{"formula": "chalcopyrite ZnGeP2", "sg": "I-42d, no. 122", "xc": "revPBE", "bulk elastic modulus [GPa]": 70, "experimental value": "bulk modulus 79 GPa (energy-dispersive x-ray diffraction in a diamond anvil cell)"}
{"formula": "gillespite (BaFeSi4O10)", "xc": "PBE+D3", "remark": "D3 may have made this false", "bulk elastic modulus [GPa]": 84, "experimental value": "bulk modulus 62 GPa (gillespite I (tetragonal), single crystal, isothermal, static compression)"}
{"formula": "B2 NiAl", "xc": "HSEsol", "bulk elastic modulus [GPa]": 182, "experimental value": "bulk modulus 166 GPa"}
{"formula": "delafossite CoPdO2", "sg": "R-3m, no. 166", "xc": "BEEF-vdW", "bulk elastic modulus [GPa]": 184, "experimental value": "bulk modulus 224 GPa (delafossite, 3rd-order Birch-Murnaghan fit, high-pressure XRD)"}
{"formula": "zincblende BeTe", "xc": "AM05", "bulk elastic modulus [GPa]": 58, "experimental value": "bulk modulus 66.8 GPa"}
{"formula": "α-Sb2Te3", "xc": "r2SCAN+D3", "bulk elastic modulus [GPa]": 30, "experimental value": "bulk modulus 44.8 GPa (single crystal)"}
{"formula": "cubic NaI", "sg": "Fm-3m, no. 225", "xc": "optB88-vdW", "bulk elastic modulus [GPa]": 18, "experimental value": "bulk modulus 15.1 GPa (piston volume)"}
{"formula": "wolframite InTaO4", "xc": "DFT-LDA", "bulk elastic modulus [GPa]": 193, "experimental value": "bulk modulus 179 GPa (wolframite)"}
{"formula": "L12 FeNi3", "sg": "Pm-3m, no. 221", "xc": "PBE0", "bulk elastic modulus [GPa]": 186}
{"formula": "AlO(OH)", "sg": "Pmn21", "xc": "r2SCANh", "bulk elastic modulus [GPa]": 175, "experimental value": "bulk modulus 162.9 GPa (single crystal, Brillouin scattering)"}
{"formula": "D03 Fe3Ga", "xc": "optB86b-vdW", "bulk elastic modulus [GPa]": 187}
{"formula": "diamond cubic Si", "sg": "Fd-3m", "xc": "HSEsol", "bulk elastic modulus [GPa]": 101, "experimental value": "bulk modulus 102 GPa (diamond structure, single crystal)"}
{"formula": "MgCu2-type GdAl2", "xc": "DFT-LDA", "bulk elastic modulus [GPa]": 85, "experimental value": "bulk modulus 80 GPa"}
{"formula": "γ-Ge3N4", "sg": "Fd-3m", "xc": "r2SCAN+D4", "bulk elastic modulus [GPa]": 252, "experimental value": "bulk modulus 295 GPa (powder, high-pressure equation of state)"}
{"formula": "monoclinic ZrO2", "xc": "HSE06+D3, Reuss's bound, as under hydrostatic pressure", "bulk elastic modulus [GPa]": 149, "experimental value": "bulk modulus 210 GPa (ZrO2 type, 7-coordinated)"}
{"formula": "Yb-211 (BaYb2CuO5)", "xc": "DFT (PBEsol)", "bulk elastic modulus [GPa]": 124, "experimental value": "bulk modulus 170 GPa"}
{"formula": "monoclinic Mg7Si4O14(OH)2", "sg": "C2, no. 5", "xc": "PBEsol, Reuss's bound at 300 K, on the crystal relaxed again in that", "bulk elastic modulus [GPa]": 130, "experimental value": "Mg1.75SiH0.5O4 (alloy, wadsleyite, Imma): bulk modulus 153 GPa (single crystal, hydrous; K0' fixed at 4, single-crystal X-ray diffraction)"}
{"formula": "hexagonal VB2", "xc": "optB88-vdW", "bulk elastic modulus [GPa]": 280, "experimental value": "bulk modulus 262 GPa (high-pressure X-ray diffraction)"}
{"formula": "bertrandite (Be4Si2O7(OH)2)", "xc": "BEEF-vdW", "bulk elastic modulus [GPa]": 78, "experimental value": "bulk modulus 72 GPa (bertrandite, high-pressure X-ray diffraction)"}
{"formula": "powellite (CaMoO4)", "xc": "LAK", "bulk elastic modulus [GPa]": 89, "experimental value": "bulk modulus 80 GPa"}
{"formula": "CuAu-type NbIr", "xc": "r2SCAN meta-GGA", "bulk elastic modulus [GPa]": 276, "experimental value": "bulk modulus 301 GPa (CuAu type)"}
{"formula": "zincblende GaSb", "xc": "HSE06+D3", "bulk elastic modulus [GPa]": 61, "experimental value": "bulk modulus 56.3 GPa (zincblende)"}
{"formula": "cubic PbF2", "sg": "Fm-3m, no. 225", "xc": "revTPSS", "bulk elastic modulus [GPa]": 72, "experimental value": "bulk modulus 61.07 GPa (fluorite, 300 K, adiabatic, from single-crystal elastic constants, ultrasonic pulse)"}
{"formula": "skutterudite CoP3", "xc": "vdW-DF2", "bulk elastic modulus [GPa]": 109, "experimental value": "bulk modulus 152 GPa (skutterudite)"}
{"formula": "delta-MoN", "sg": "P63mc, no. 186", "xc": "DFT-LDA", "bulk elastic modulus [GPa]": 387, "experimental value": "bulk modulus 360 GPa (polycrystal, ultrasonic velocities)"}
{"formula": "rocksalt RbBr", "sg": "Fm-3m, no. 225", "xc": "AM05", "bulk elastic modulus [GPa]": 11, "experimental value": "bulk modulus 13.4 GPa (single crystal, 300 K, derived from single-crystal elastic constants)"}
{"formula": "211 MAX phase Ta2AlC", "xc": "HSE06+D3", "bulk elastic modulus [GPa]": 226, "experimental value": "bulk modulus 251 GPa (by compression in a diamond-anvil cell)"}
{"formula": "cubic TlMnCl3", "xc": "rev-vdW-DF2", "bulk elastic modulus [GPa]": 38}
{"formula": "rocksalt EuSe", "xc": "rVV10", "bulk elastic modulus [GPa]": 48, "experimental value": "bulk modulus 52 GPa (cubic)"}
{"formula": "monoclinic NiSO4·H2O", "sg": "C2/c, no. 15", "xc": "vdW-DF2", "bulk elastic modulus [GPa]": 62, "experimental value": "bulk modulus 60 GPa (monoclinic kieserite type (alpha), high-pressure crystallography)"}
{"formula": "B1 RbI", "xc": "PET-OMat, Reuss's bound at 300 K, on a structure that the potential relaxed and DFT didn't", "bulk elastic modulus [GPa]": 8, "experimental value": "bulk modulus 11 GPa (300 K, from single-crystal elastic constants)"}
{"formula": "orthorhombic PbBi2S4", "sg": "Pnma, no. 62", "xc": "r2SCAN+D3, Reuss's bound, as under hydrostatic pressure", "bulk elastic modulus [GPa]": 19, "experimental value": "bulk modulus 51 GPa (galenobismutite, single crystal, third-order Birch-Murnaghan fit to 20.9 GPa, X-ray diffraction under pressure)"}